Calculated properties

zinc-blende ZnO, +1.2% uniaxial strain along [001]
functional: DFT (LDA)
remark: without LO-TO splitting
maximum zone-center phonon frequency (no LO-TO splitting): 414 cm-1
lab value: unstrained ZnO (P63mc): highest zone-centre phonon 551.7 cm⁻¹ (single crystal, 10 K, inelastic neutron scattering)

BaNaSF [P4/nmm, tetragonal]
functional: DFT (r2SCAN)
harmonic mean of the directional hole effective masses: 1.282 m_0

W<sub>3</sub>Ta [Immm, orthorhombic], +2% biaxial strain in the (001) plane
functional: DFT (r2SCAN)
longest center-to-vertex distance in the Ta coordination polyhedron: 2.821 Å
(001) out-of-plane strain: -1.771 %

MnTa<sub>2</sub>O<sub>6</sub> (manganese(II) tantalate) [C2/m, monoclinic]
functional: DFT (r2SCAN)
average nearest-neighbor distance at the 4-coordinate Ta site: 1.906 Å